First-principles data

Crystal & Space group & Case & Method & Cell volume per atom [Å³ per atom] & expt. \\
\hline
NbCuCo2 & P4/mmm, tetragonal & - & DFT (PBE) & 12 & - \\
ScCu2PS2 & I4/mmm, tetragonal & under uniaxial strain of -1% in the [100] direction & PET-OMAD-S (machine-learned potential) & 18 & - \\
fcc erbium metal & - & under uniaxial strain of +1.6% in the [001] direction & MACE-MPA-0 (machine-learned potential) & 31 & unstrained Er (P63/mmc): volume = 30.50 Å³/atom (43 K, diffraction) \\
ScCu2AlO4 & P-3m1, trigonal & - & LDA+U & 11 & - \\